First-principles data

formula & space group & system & expt. & method & remark & result \\
\hline
wolframite-type MgMoO4 & P2/c & interstitial Ga & - & r2SCAN, against HSE06's band edges & - & deepest defect energy level (above the VBM or below the CBM, whichever is closer) 1.14 eV \\
Ag4Ir3Nb(SO4)8 & C2/m & - & - & r2SCANh & - & theoretical band gap 1.8 eV \\
(11-22)-oriented AlMn$_{3}$Nb$_{2}$ surface & P6$_{3}$/mmc & - & - & DFT-r2SCAN & - & workfunction 4.1 eV \\
24R-SiC & - & aluminum incorporated on the silicon sublattice (Al$_\text{Si}$) & - & the study of a defect (r2SCAN, against HSE06's band edges, with one trapped carrier's self-interaction removed) & - & E$_{f}$(defect) at E$_{F}$ = (E$_{V}$ + E$_{C}$)/2 for the most favorable chemical potentials 0.87 eV \\
Bi$_{2}$BaO$_{6}$ & P-31m & - & - & r2SCAN for the defects, against the other code's G0W0 band edges & - & p-type pinning energy E$_{pin}$(p) − E$_{VBM}$(G₀W₀) 1.55 eV; n-type pinning energy below the G0W0 conduction band minimum -1.14 eV \\
ordered Hf$_{0.25}$Ti$_{0.75}$N & Cmmm & - & - & DFT-r2SCAN & 100% if the elements aren't told apart & Wulff area fraction of the main facet family 67 % \\
Ta$_{2}$Ba$_{2}$O$_{7}$ & Cmcm & - & - & DFT-HSE06 & - & theoretical E$_{g}$ (direct) 4.35 eV \\
Tl$_{2}$Te$_{3}$ & C2/c & - & Tl2Te3 (monoclinic, Cc): density 7.988 g/cm³ (X-ray density, X-ray diffraction) & DFT-r2SCAN & - & density 7.56 g/cm³; energy relative to the most stable decomposition products -6 meV atom⁻¹; cohesive energy (E$_{coh}$) 2.43 eV per atom \\
ZnTa$_{8}$ & I4/mmm & - & - & r2SCAN+rVV10 & - & enthalpy of formation 0.0 eV per atom \\
(20-3)-oriented Zr$_{2}$Hf$_{5}$N$_{2}$ surface & C2/m & - & - & DFT-r2SCAN & - & surface energy γ 1.7 J/m^2 \\
Ba2SiS4 & Pnma & - & - & DFT-r2SCAN & - & V/N 27 Å3/atom \\
HoRh₄Si₂(410) slab & Pnma & - & - & RPBE & - & hydrogen adsorption energy calculated with the RPBE functional -0.91 eV; E$_{ads}$ of CO (RPBE) -1.976 eV; RPBE ΔΔE_ads (H − CO) 1.07 eV \\
(110)-oriented USbAs surface & P4/nmm & - & - & r2SCAN+rVV10 & - & surface energy γ 1.0 J/m^2 \\
Ni$_{12}$CoGe$_{3}$ & P4/mmm & - & - & DFT (LDA) & - & modulus of rigidity 103 GPa; tensile modulus 270 GPa \\
Ag$_{3}$NSeO$_{3}$ & R3c & - & - & DFT-r2SCAN & - & modulus of rigidity 11 GPa; tensile modulus 30 GPa \\
BiGaO3 & R3c & (11-20) surface & - & DFT-r2SCAN & - & surface energy γ 1.1 J/m^2 \\
Ga$_{3}$Mn$_{2}$ & P4/m & - & - & DFT-r2SCAN & - & particle elongation (Gibbs–Wulff construction) 1.03; flatness of the Wulff polyhedron 1; weighted surface energy of the Wulff shape 0.91 J/m^2; energy of formation for a particle 5 nanometres in size -0.064 eV per atom; sphericity Ψ of the equilibrium particle shape 0.88 \\
FeMgSiO$_{4}$ & Pnma & - & - & r2SCAN+U & - & bulk modulus 137 GPa \\
NbCu$_{2}$KS$_{4}$ & Ama2 & - & - & DD-r2SCANH with spin-orbit coupling & - & theoretical band gap 3.3 eV \\
thortveitite-type Y$_{2}$Si$_{2}$O$_{7}$ & - & carbon in an interstitial position (C$_\text{i}$) & - & r2SCAN, against HSE06's band edges & - & depth of the donor charge transition level from the CBM 3.38 eV; acceptor transition level relative to the valence band maximum 4.05 eV; deepest defect energy level (above the VBM or below the CBM, whichever is closer) 3.22 eV \\
Au2SnSe2S & Cmc21 & - & - & HSE06+D3 & - & V/N 24 Å3/atom \\
beta-GeTe & - & - & GeTe (distorted rock salt, R3m): band gap 0.6 eV & DFT-HSE06 & - & theoretical band gap 0.5 eV \\
Zr2TcTl & Fm-3m & - & - & DFT-r2SCAN & - & enthalpy of formation -0.1 eV per atom \\
Mn2Sb3O6Br & P2/c & (010) surface & - & the study of adsorption in HSE06 (starting from r2SCAN's structures) & - & E$_{ads}$ of CO (HSE06) 0.00 eV \\